InB5N3As3 (space group Cm, monoclinic); GFN1-xTB (tight binding); atomic volume: 11.8 Å³/atom
SnWO5 (space group Pmn21); SevenNet-l3i5 (machine-learned potential); atomic volume: 14.6 Å³/atom
Ba2CaMoO6 (space group I4/m); DFT (PBEsol); atomic volume: 14.5 Å³/atom [experiment: Ba2CaMoO6 (Fm-3m): volume = 14.71 Å³/atom (diffraction)]
ordered MoSe1.5Te0.5 (space group Imm2, orthorhombic); PBE+D3(BJ); atomic volume: 20.9 Å³/atom
PdNiGe (space group P3m1, trigonal), (0001) plane strained biaxially by -1.6%; DFT (PBE); atomic volume: 14.3 Å³/atom
ordered GdAl0.5Ga0.5O3 (space group Cm, monoclinic); DFT (PBEsol); atomic volume: 12.9 Å³/atom
VCl2I2 (space group Cmmm, orthorhombic); PET-OMat-S+D3(BJ) (machine-learned potential); atomic volume: 27.9 Å³/atom
BaSrTi2O6 (space group I4mm); DFT (PBEsol); atomic volume: 12.2 Å³/atom